DFT results

[PBEsol+D3(BJ)] InGa2Al5N8 in C222, neutral H interstitial, 32-atom cell: computed widest gap in the density of states around EF = 2.478 eV, computed highest occupied to lowest unoccupied eigenvalue gap = 0.000 eV
[DFT-PBEsol] Zr2AgS4 in No. 141, Ta on the Zr site (TaZr), 1 in 8: mean density of states in a window of roughly ±0.4 eV centred on EF = 0.358 states/eV per atom
[DFT-HSE06] Ba3CaSr4Cd8 in No. 160: computed electronic band gap = 0.00 eV
[DFT-HSE06] Hf5ZrN4O6 in No. 8, neutral N-site vacancy (VN) (site 1 of 4), 32-atom cell: computed widest gap in the density of states around EF = 2.075 eV, computed highest occupied to lowest unoccupied eigenvalue gap = 0.000 eV
[DFT-r2SCAN] TiV5W2 in No. 139: mean density of states in a window of roughly ±0.4 eV centred on EF = 1.354 states/eV per atom
[DFT-HSE06] MgGd3AlS7 in P63, neutral S vacancy (site 1 of 3), 24-atom cell: computed widest gap in the density of states around EF = 2.268 eV, computed highest occupied to lowest unoccupied eigenvalue gap = 2.268 eV, net spin magnetisation per cell = 42 μB, maximum local spin moment = 7.028 μB
[BLYP] RhCu5 in No. 123: mean density of states in a window of roughly ±0.2 eV centred on EF = 0.641 states/eV per atom
[r2SCAN+SOC] La8Ge5Sb in I-4, neutral Sb-on-Ge antisite (site 2 of 2), 28-atom cell, from the pure elements (remark: doubtful: it includes the strain energy of another functional's geometry): formation energy E_f = -0.78 eV
[TM] PbSe2 (lead diselenide) in No. 205, (110) surface plane, 5.1 Å film: E_vac − E_VBM = 4.74 eV
[DFT-r2SCAN] CrFe4Rh in No. 216, Pd on the Rh site (PdRh), 1 in 4: mean density of states in a window of roughly ±0.4 eV centred on EF = 0.905 states/eV per atom, spin polarization around the Fermi energy = 29.39 %, net spin magnetisation per cell = 62.05 μB, maximum local spin moment = 3.350 μB
[HISS] FeCo7 in P-6m2, (11-20) surface, 3.7 Å film: magnetic moment per atom = 2.14 Bohr magnetons per atom
[vdW-DF-cx] HfNbSn in No. 139, (100) surface plane, 8.0 Å film: mean density of states in a window of roughly ±0.2 eV centred on EF = 1.244 states/eV per atom
[MACE-MPA-0 (machine-learned potential)] Rb2NaAs in No. 194: lowest zone-center optical phonon frequency (negative if imaginary) = 30.95 1/cm
[DFT-r2SCAN] NiCu2 in P-3m1, (10-11) surface, 10.2 Å film: surface energy γ = 1.82 J m⁻²
[TM] TiV2MoO10 in No. 75, neutral vanadium-site vacancy (v_V), 28-atom cell: net spin magnetisation per cell = 1 μB
[DFT (LDA)] Al4As3Sb in No. 38, P on the Sb site (PSb), 1 in 4 (remark: doubtful: it includes the strain energy of another functional's geometry): substitutional energy = -1.04 eV
[DFT-r2SCAN] Au2Ag in No. 70, Mg on the Ag site (MgAg), 1 in 8: lattice constant a = 5.851 angstrom, unit-cell parameter b = 5.854 angstrom, lattice parameter c = 24.42 angstrom, mean distance between the dopant and its 12 nearest neighbours = 2.896 angstrom, relative change in volume per atom = -0.127 %
[PET-OMat-S (machine-learned potential)] Sc12ZrAl3 in No. 123, neutral Sc-site vacancy (VSc) (site 3 of 5), 32-atom cell, from the pure elements: formation energy E_f = 1.59 eV
[DFT-r2SCAN] TiIrPt in No. 194: computed electronic band gap = 0.00 eV
[DFT-r2SCAN] Sc3Au2CuZn3 in No. 157, neutral Sc-on-Au antisite (ScAu), 27-atom cell: mean density of states in a window of roughly ±0.4 eV centred on EF = 0.647 states/eV per atom
[HSE12] LuH2Br, neutral Br-site vacancy (VBr) in a sheet, 32-atom cell: computed widest gap in the density of states around EF = 1.364 eV, computed highest occupied to lowest unoccupied eigenvalue gap = 1.364 eV, net spin magnetisation per cell = 1 μB, maximum local spin moment = 0.043 μB
[HSEsol] Be4B (tetraberyllium boride) in No. 129, Zn on the Be site (ZnBe) (11-fold site), 2.5% Zn: mean density of states in a window of roughly ±0.4 eV centred on EF = 0.074 states/eV per atom
[DFT-PBEsol] AlB2-type plutonium diboride in No. 191, C on the B site (CB), 1 in 24 (remark: not the ground state): mean density of states in a window of roughly ±0.4 eV centred on EF = 1.556 states/eV per atom, spin polarization around the Fermi energy = 66.83 %, net spin magnetisation per cell = 46.15 μB, maximum local spin moment = 3.620 μB
[DFT-r2SCAN] Fe3Pt2Ni in No. 12: V/N = 13.2 Å³ per atom
[r2SCAN+D3(BJ)-ATM] Zr4Au4AlGa3 in P-43m: largest normal-mode wavenumber at the simulation cell's Brillouin-zone center = 293.2 1/cm, ZrAuGa–ZrAuAl mixing energy (F-43m endmembers as reference) = -0.314 meV atom⁻¹
[DFT (LDA)] CrClBr2 in No. 12, freestanding sheet, 1 layer (remark: doubtful: it includes the strain energy of another functional's geometry): ΔHf = -1.11 eV atom⁻¹
[DFT-r2SCAN] YbAgIn2 in No. 63: bulk modulus = 60 GPa
[HSE06+D3(BJ)] Fe3GeTe2 (iron germanium telluride) in No. 194, freestanding sheet, 2 layers (remark: doubtful: the cells may be in different spin or electronic states, so their differences needn't come from the stated change): magnetic moment per atom = 1.32 Bohr magnetons per atom
[DFT-r2SCAN] SrScAgSSe2 in No. 63, (110) surface plane, 3.8 Å film: E_vac − E_VBM = 4.89 eV
[DFT-HSE06] SrAl2O4 (strontium monoaluminate) in No. 40: computed widest gap in the density of states around EF = 5.564 eV, computed highest occupied to lowest unoccupied eigenvalue gap = 5.564 eV [experiment: SrAl2O4 (P21): band gap = 6.5 eV]
[DFT-r2SCAN] RuRh5Pd2 in No. 139, neutral Rh-on-Pd antisite (RhPd), 32-atom cell, from the pure elements: formation energy E_f = -0.04 eV
[DFT-r2SCAN] ScAs (scandium monoarsenide) in No. 63: V/N = 20.9 Å³ per atom [experiment: ScAs (Fm-3m): volume = 20.39 Å³/atom (diffraction)]